Simulation summary

PBEsol run on SnZrPb2O6 (#87), P = 4 GPa finished: calculated bandgap energy = 2.22 eV
SevenNet-0+D3(BJ) (machine-learned potential) run on HfAl2BaO6 (#155) (remark: without LO-TO splitting) finished: highest phonon wavenumber at q = 0 (without LO–TO splitting) = 784 cm-1
vdW-DF-cx run on VWN2 (Amm2), +3% uniaxial strain along [001] finished: density of states within about 0.2 eV of the Fermi energy = 0.512 states/eV per atom
PBEsol run on ZnGaAlO4 (Imma), +2.4% biaxial strain in the (001) plane finished: V/N = 10.1 Å^3/atom
PBE run on NiTa4C3 (#194) finished: V/N = 12.4 Å^3/atom
r2SCAN run on wurtzite AlN, uniaxial strain ∥ [0001]: -1.6% (remark: without LO-TO splitting) finished: highest phonon wavenumber at q = 0 (without LO–TO splitting) = 756 cm-1; vs experiment: AlN (F-43m): highest zone-centre phonon 646 cm⁻¹ (film, infrared spectroscopic ellipsometry)
PBE run on AlGaO3 (#8), [001], [010] shear strain component = +2.4% finished: average nearest-neighbour interatomic distance = 1.841 Å, smallest first-neighbour distance of aluminum = 1.790 Å, distance from Al to its farthest first-shell neighbor = 2.103 Å
PBEsol+D3(BJ) run on BAs, sheet finished: E_vac − E_VBM = 4.96 eV
LDA run on W2MoReS8 (P-6m2) finished: density of states within about 0.4 eV of the Fermi energy = 0.254 states/eV per atom
revPBE run on SiGe (P63/mmc) (remark: doubtful: it includes the strain energy of another functional's geometry) finished: energy difference ΔE with respect to the Cm phase = 349.5 meV atom⁻¹
r2SCAN run on AgHoSe2 (#141) finished: magnetic moment = 0.98 μB per atom
r2SCAN run on GaIn2P2As (#44) finished: formation energy = -0.41 eV per atom
PBE run on InAlSb2 (Cm), -1% biaxial strain in the (100) plane finished: distance from In to its farthest first-shell neighbor = 3.715 Å, strain along the (100) plane normal = 1.012 %
SevenNet-0 (machine-learned potential) run on Ga4ZnCdO8 (#12), ε_biax = +0.5% in the (001) plane finished: E_strained − E_unstrained = 0.513 meV atom⁻¹, average in-plane stress (σxx + σyy)/2 (tensile > 0) = 1.445 GPa
LAK run on SnHf2Sr3O9 (#123) finished: calculated bandgap energy = 4.10 eV
PET-MAD-S 1.6 (machine-learned potential) run on Ba2YInSe5 (Cmc21), -0.5% biaxial strain in the (001) plane finished: V/N = 30.2 Å^3/atom; vs experiment: unstrained Ba2YInSe5 (Cmc21): volume 29.37 Å³/atom (153 K, diffraction)